{"compound": "Cs2Cu2ThS4", "space_group": "Pbam", "method": "DFT-HSE06", "computed band gap [eV]": 2.59}
{"compound": "ScO (311)", "space_group": "Fm-3m, No. 225", "method": "DFT-r2SCAN", "vacuum work function [eV]": 2.86}
{"compound": "Ti13C12Bi", "space_group": "P3m1, No. 156", "method": "DFT-r2SCAN", "computed band gap [eV]": 0.00}
{"compound": "CaTaN2", "space_group": "Fd-3m", "system": "compare: mixture", "method": "RPBE", "RPBE equilibrium volume [A^3/atom]": 12.41, "RPBE enthalpy of formation ΔHf at 0 K [eV atom⁻¹]": -1.008, "measured": "CaTaN2 (R-3m): formation enthalpy = -643.7 kJ/mol (powder, high-temperature oxide melt drop solution calorimetry)"}